We ran a Pourbaix diagram (r²SCAN, with tabulated energies of ions and oxides) on Nb$_{2}$GaC MAX phase (pH: 0) and found that its driving force to decompose in water at pH 0 and 0.3 V is 2.53 eV per atom, its share of its atoms other than O and H that dissolve or leave as gas at pH 0 and 0.3 V is 50 % and its volume of the solids with oxygen that it turns into at pH 0 and 0.3 V, over its own is 1.5.